Compound	Space group	Theory	Result	measured
YAgIn5	P4/mmm	r2SCAN meta-GGA	4d orbital population per Y atom (occupied states) 2.3; E<sub>F</sub>-referenced center of mass of the occupied Y 4d partial DOS -2.50 eV; 4d orbital population per Ag atom (occupied states) 9.7; E<sub>F</sub>-referenced center of mass of the occupied Ag 4d partial DOS -5.79 eV; 5s orbital population per In atom (occupied states) 1.2; E<sub>F</sub>-referenced center of mass of the occupied In 5s partial DOS -5.66 eV	-
FrVOCl4	C2	r²SCAN+U+rVV10	density-of-states mass of conduction electrons 6.7 mₑ; effective density of states in the conduction band at room temperature 4.3e+20 cm^-3; energy distance from the lowest conduction band to the next 1.27 eV; hole mass 3.5 mₑ; effective hole mass for density of states calculations 7.5 mₑ; VB effective density of states at room temperature 5.1e+20 cm^-3	-
C<sub>13</sub>H<sub>9</sub>FN<sub>2</sub>O<sub>4</sub>	P2<sub>1</sub>	r²SCAN+rVV10	a-axis hole mass m<sub>h</sub>,a 13 mₑ; hole mass along the b-axis 24 mₑ	-
ScHfPt<sub>4</sub>Ga<sub>2</sub>	P-6m2	r2SCAN meta-GGA	absorptive part ε<sub>2</sub> of the interband dielectric function averaged from 800 to 2500 nm 26	-
olivine-type lithium nickel phosphate	-	r²SCAN+U	a-axis hole mass m<sub>h</sub>,a 3.2 mₑ; hole mass along the b-axis 6.6 mₑ; m<sub>h</sub>* along c 49 mₑ	-
Sc<sub>2</sub>CoIn	P4/mmm	r2SCAN meta-GGA	elastic stiffness C11 143 GPa; elastic stiffness C12 42.8 GPa; elastic stiffness C13 67.9 GPa; elastic stiffness C33 120 GPa; elastic stiffness C44 71.7 GPa; elastic stiffness C66 63.3 GPa	-
C<sub>8</sub>H<sub>22</sub>MnSi<sub>2</sub>	P-1	r²SCAN+rVV10	m<sub>h</sub>* (3° from a) 4.7 mₑ; hole effective mass at 9° from [011] 38 mₑ	-
TiCoRhIr	Pmmm	r2SCAN meta-GGA	bulk modulus B<sub>0</sub> 237 GPa	-
K<sub>2</sub>AuH	Cmcm	r²SCAN+rVV10 shifted to the HSE06 gap	long-wavelength limit of the optical refractive index n<sub>∞</sub> 2.37; optical dielectric constant 5.62; refractive index at a wavelength of 589 nm 2.73; Δn(λ → ∞) 0.596; optical birefringence at 589 nm 0.779; direct absorption onset at α = 1 μm⁻¹ 1.72 eV	-
Sr<sub>2</sub>IrGe<sub>2</sub>	C2/m	r2SCAN meta-GGA	ΔH<sub>f</sub> -0.65 eV atom⁻¹	-
BaCuMg2Se4	Cmcm	r2SCAN meta-GGA	volume-normalised absorption cross-section of a small spherical particle in water over 400–700 nm 3.1 μm²/μm³; volume-normalised absorption cross-section of a small spherical particle in water over 700–1350 nm 12 μm²/μm³	-
Ba<sub>3</sub>Sr<sub>2</sub>Ag<sub>3</sub>	Cmcm	r2SCAN meta-GGA	plasma frequency 1.93 eV; root mean square (RMS) electron velocity on the Fermi surface 2.70 ×10⁵ m/s; λ × ρ<sub>0</sub> 39.4 ×10⁻¹⁶ Ω m²; minimum plasma frequency 1.88 eV; largest principal value of ω<sub>p</sub> 2.02 eV; ρλ product along the best axis 34.0 ×10⁻¹⁶ Ω m²	-
TiNiRhPt	Pmmm	r2SCAN meta-GGA	V<sub>zz</sub> at the Ti nucleus -0.99 ×10²¹ V/m²; (V<sub>xx</sub> − V<sub>yy</sub>)/V<sub>zz</sub> at the Ti site 0.25; magnitude of e²qQ/h at the Ti site 5.94 MHz; highest zero-field quadrupole resonance frequency of the Ti nuclei 1.26 MHz; V<sub>zz</sub> at the Ni nucleus -1.01 ×10²¹ V/m²; (V<sub>xx</sub> − V<sub>yy</sub>)/V<sub>zz</sub> at the Ni site 0.91	-
LiMn<sub>5</sub>Br<sub>12</sub>	C2/m	r²SCAN+U+rVV10	magnetization M 1.33 μB/atom	-
Cu<sub>2</sub>PtGa	Pmmn	r2SCAN meta-GGA	lightness in the CIE L*a*b* color space 82; color coordinate a* -1; b* value 7; C* (CIELAB color) 7	-
CaBi<sub>2</sub>O<sub>5</sub>	C2/c	r2SCAN meta-GGA	distance to the convex hull 93 meV atom⁻¹; cohesive energy per atom 4.19 eV atom⁻¹; calculated density 6.51 g cm⁻³; formation energy per atom including spin-orbit coupling -1.469 eV atom⁻¹	-
Mn<sub>2</sub>VGe	Fm-3m	r2SCAN meta-GGA	shear modulus G 46.3 GPa; tensile modulus 122 GPa; Poisson ratio (ν) 0.31; calculated density 6.98 g cm⁻³; bulk modulus of elasticity 109 GPa; A^U 11	-
AgSbSeS	P4/mmm	r2SCAN meta-GGA	unscreened free-carrier plasma energy ħω_p 3.34 eV; lowest bare plasma energy over all polarisations 2.43 eV; lowest bulk plasmon energy 16.90 eV; plasmonic quality factor −ε<sub>1</sub>/ε<sub>2</sub> at 633 nm 0.35; solar absorptance of an opaque sample 35 %; visible transmittance T<sub>vis</sub> at a film thickness of 10 nm 24 %	-
CeY<sub>3</sub>Ru<sub>3</sub>	R3m	r2SCAN meta-GGA	V<sub>zz</sub> at the Y nucleus 7.93 ×10²¹ V/m²; (V<sub>xx</sub> − V<sub>yy</sub>)/V<sub>zz</sub> at the Y site 0.43; V<sub>zz</sub> at the Ru nucleus 11.6 ×10²¹ V/m²; (V<sub>xx</sub> − V<sub>yy</sub>)/V<sub>zz</sub> at the Ru site 0.29; magnitude of e²qQ/h at the Ru site 129 MHz; highest zero-field quadrupole resonance frequency of the Ru nuclei 38.2 MHz	-
Li2RuO3	C2/c	r2SCAN meta-GGA	calculated energy band gap 0.12 eV	Li2RuO3 (monoclinic dimerized honeycomb (valence bond crystal), P21/m): band gap = 0.11 eV (single crystal, 300 K, infrared reflectance with Tauc-Lorentz fit)
Rb<sub>2</sub>BaPuF<sub>8</sub>	I-4m2	r2SCAN meta-GGA	ΔH<sub>f</sub> -3.72 eV atom⁻¹	-
LaUCd<sub>2</sub>Sb<sub>2</sub>O<sub>2</sub>	P4mm	r2SCAN meta-GGA	average Bader charge of La 1.98 e; average Bader charge of U 2.04 e; average Bader charge of Cd 0.29 e; average Bader charge of Sb -0.93 e; average Bader charge of O -1.37 e	-
Rb<sub>2</sub>HgBr	Cmcm	r²SCAN+rVV10	volume-normalised absorption cross-section of a small spherical particle in water over 400–700 nm 12 μm²/μm³; volume-normalised absorption cross-section of a small spherical particle in water over 700–1350 nm 27 μm²/μm³	-
ZrCo<sub>5</sub>P<sub>2</sub>	Immm	r2SCAN meta-GGA	plasma frequency 2.40 eV; root mean square (RMS) electron velocity on the Fermi surface 2.28 ×10⁵ m/s; λ × ρ<sub>0</sub> 21.0 ×10⁻¹⁶ Ω m²; minimum plasma frequency 1.51 eV; largest principal value of ω<sub>p</sub> 3.04 eV; ρλ product along the best axis 12.8 ×10⁻¹⁶ Ω m²	-